{"compound": "beta-Mn₂V₂O₇", "space_group": "C2/m", "method": "r2SCAN+U", "ρ_calc [g/cm³]": 3.85, "energy above the convex hull of competing phases [meV atom⁻¹]": -16, "experiment": "density = 3.79 g/cm³ (thortveitite type, pycnometry)"}
{"compound": "RbLiMn₂P₂", "space_group": "P4/nmm", "system": "element: Mn", "method": "r2SCAN+U+V (U and V by linear response)", "largest magnetic moment on any atom calculated with r2SCAN+U+V [Bohr magnetons]": 4.30}
{"compound": "RbNaO", "space_group": "Cmcm", "method": "r2SCAN+rVV10", "ΔEf [eV/atom]": -1.1}
{"compound": "Ti₃Fe₃BeSi₂", "space_group": "P6̄2m", "method": "PBE", "largest local moment [Bohr magnetons]": 0.75, "net magnetization [T]": 0.02, "modulus of the electron spin polarization P(EF) [%]": 10, "energetic preference for ferromagnetism over the lowest-lying alternative ordering [meV per magnetic atom]": -8}
{"compound": "ScRuPdAl", "space_group": "F4̄3m", "method": "r2SCAN", "ρ_calc [g/cm³]": 7.67, "energy above the convex hull of competing phases [meV atom⁻¹]": -31, "cohesion energy [eV/atom]": 5.36, "DOS at EF [per eV per atom]": 0.18}
{"compound": "LiInS₂", "space_group": "Fd3̄m", "method": "r2SCAN", "volume per atom [A^3/atom]": 19, "experiment": "LiInS2 (Pna21): volume = 22.43 Å³/atom (diffraction)"}
{"compound": "RbAu₂Br₇", "space_group": "C2", "method": "r2SCAN+rVV10", "total magnetic moment per atom [μ_B/atom]": 0.0}
{"compound": "cubic perovskite CsCdF₃", "space_group": "Pm3̄m", "method": "DD-r2SCANH with spin-orbit coupling", "calculated Eg [eV]": 8.2}